Computed values

Calculations on Ta in Fd-3m with MACE-MPA-0 (machine-learned potential) yield a volume per atom of 18.9 Å^3/atom. When Ta (P-421m) is measured, the volume is 18.44 Å³/atom (295 K, diffraction).

Calculations on HfTi2Te6 in P-31m (P-31m order with 67% unlike pairs) with r2SCAN+D3(BJ) yield a volume per atom of 28.1 Å^3/atom.

Calculations on CS2 (carbon disulphide) in Pnma with PET-OMat-S+D3(BJ) (machine-learned potential) yield a volume per atom of 25.9 Å^3/atom.

With GGA-PBEsol, we obtain for SrCaCu4O6 in P21/m a volume per atom of 13.0 Å^3/atom.

Calculations on Ag2CaS4Si in Pmn21 with GGA-PBEsol yield a volume per atom of 22.3 Å^3/atom.

With BEEF-vdW, we obtain for AlTa5 in C2/m a volume per atom of 18.0 Å^3/atom.

With r²SCAN, we obtain for Hg3GeS2Se2 in Cmmm a volume per atom of 21.9 Å^3/atom.

With HSEsol, we obtain for B4Hf3 in Immm a volume per atom of 11.4 Å^3/atom.

Calculations on La2Cd6SiGe in Amm2 with HSE yield a volume per atom of 23.8 Å^3/atom.

With EAM (force field), we obtain for Ta3W13 in Amm2 (-1% uniaxial strain along [010]) a volume per atom of 16.1 Å^3/atom.

Calculations on Ta2W3 in R-3m (-1.5% uniaxial strain along [0001]) with vdW-DF-cx yield a volume per atom of 16.4 Å^3/atom.

Calculations on Pb5SSe2Te2 in Imm2 (+0.5% uniaxial strain along [010]) with PET-OMAD-S (machine-learned potential) yield a volume per atom of 30.0 Å^3/atom.

With r²SCAN, we obtain for Zr2Ta3NbN2 in P4mm (+1.6% biaxial strain in the (001) plane) a volume per atom of 15.7 Å^3/atom.

Calculations on AgPd3Sc2 in P4mm (-1% biaxial strain in the (001) plane) with r²SCAN yield a volume per atom of 17.2 Å^3/atom.

With r2SCAN+D3(BJ), we obtain for F6NO2P in C2/m (at 1 GPa) a volume per atom of 10.9 Å^3/atom.

With r²SCAN, we obtain for AsHRb2Sn in P21/m a volume per atom of 31.8 Å^3/atom.